Ta2NbN3 (space group Cmcm, orthorhombic) was studied in r²SCAN, where its atomic volume equals 11 Å3/atom. Within HSE, monoclinic germanium oxide (space group P2_1/c, monoclinic) is found to have an atomic volume of 9 Å3/atom. Measurements on GeO2 (P42/mnm) find a volume of 9.26 Å³/atom (diffraction). Hf3TeSe (space group I4mm, tetragonal) was studied in r2SCAN+rVV10, where its atomic volume equals 23 Å3/atom. Within r2SCANh, CuCd16Ge8Si8P31 (space group P1) is found to have an atomic volume of 22 Å3/atom. Within r²SCAN, NiIn3 (space group Pnma) is found to have an atomic volume of 20 Å3/atom. Within r²SCAN, KMoO3(OH) (space group P21/c) is found to have an atomic volume of 16 Å3/atom. CsCdAs (space group P4/nmm, tetragonal) was studied in r2SCAN+rVV10, where its atomic volume equals 31 Å3/atom. TlCdO(OH)2F (space group P21) was studied in HSE06+D3, where its atomic volume equals 11 Å3/atom. TcB3O8 (space group P2_1, monoclinic) was studied in r2SCAN+rVV10, where its atomic volume equals 12 Å3/atom. Hf2Zr2TiSi4 (space group P4_12_12, tetragonal) was studied in r²SCAN, where its atomic volume equals 17 Å3/atom. Within r²SCAN, Sc3ZrAs4 (space group Pm-3m, cubic) is found to have an atomic volume of 20 Å3/atom. Within r²SCAN, Sc4Sn2N3 (space group P-3m1) is found to have an atomic volume of 16 Å3/atom.